Computed values

According to PBE, Cu2NiSn [Cmcm, No. 63] has an atomic volume of 14.0 A^3/atom. Measurements on Cu2NiSn (Fm-3m) find a volume of 13.26 Å³/atom (diffraction).
At the EAM (force field) level, Au [Fm-3m] shows an atomic volume of 17.0 A^3/atom. Experiment gives it a volume of 16.88 Å³/atom (293 K, diffraction).
At the r2SCAN level, AlGaSb2 [C222, No. 21] shows an atomic volume of 23.5 A^3/atom.
At the PBE+D3(BJ) level, PtPdTe2SeS [Pm, No. 6] (2 + 2 superlattice) shows an atomic volume of 20.7 A^3/atom.
According to PET-OMat-S (machine-learned potential), In4Ga2Sb3As3 [P-4m2, No. 115] (1 + 1 superlattice) has an atomic volume of 30.9 A^3/atom.
At the RPBE level, WMoCo3Ni3 [P-6m2, No. 187] (1 + 1 superlattice) shows an atomic volume of 12.0 A^3/atom.
According to r²SCAN+D3(BJ), In3GaTeSeS2 [P3m1, No. 156] (2 + 2 superlattice) has an atomic volume of 28.2 A^3/atom.
At the AM05 level, NaLiBi2Te4 [I-4m2, No. 119] (1 + 1 superlattice) shows an atomic volume of 31.0 A^3/atom.
At the r2SCAN level, TiVSiGe [Pmmn] (1 + 1 superlattice) shows an atomic volume of 14.4 A^3/atom.
According to PBEsol, SrScSi4 [I-4m2, No. 119] has an atomic volume of 19.6 A^3/atom.
According to PBE, AlAs has an atomic volume of 23.5 A^3/atom. In experiments on it, the volume is 22.67 Å³/atom (diffraction).
According to MACE-MPA-0 (machine-learned potential), SiGe [P-6m2] has an atomic volume of 21.8 A^3/atom.
According to PET-OMat-S (machine-learned potential), Cu3TeSe [Pm, No. 6] (2 + 2 superlattice) has an atomic volume of 18.4 A^3/atom.
According to PBE, Cd2STe [P3m1, No. 156] has an atomic volume of 31.0 A^3/atom.
According to PET-OMat-S (machine-learned potential), AuNiPdGe [P3m1] has an atomic volume of 15.4 A^3/atom.
According to SevenNet-l3i5 (machine-learned potential), HfTiN [Cmmm] (1 + 1 superlattice) has an atomic volume of 14.0 A^3/atom.